Calculated properties

Formula & Symmetry & Theory & Volume [Å³/atom] & observed \\
\hline
LaNi & #11 & DFT-PBEsol & 21.7 & - \\
Li2Al2S3Se & #5 & DFT-PBEsol & 20.3 & - \\
Sr2HfZrO6 & Cm & SCAN+rVV10 & 15.0 & - \\
HgCd2S2Se & #119 & PET-OMAD-S (machine-learned potential) & 26.0 & - \\
ZnIn2SnSb4 & I-42m & DFT-r2SCAN & 33.4 & - \\
IrAuIn2 & #225 & BEEF-vdW & 19.1 & - \\
2H-TaS2 & - & r2SCAN+D3(BJ)-ATM & 19.5 & volume = 19.18 Å³/atom (diffraction) \\
Ba2TiSnO6 & #225 & PET-OMat-S (machine-learned potential) & 13.9 & - \\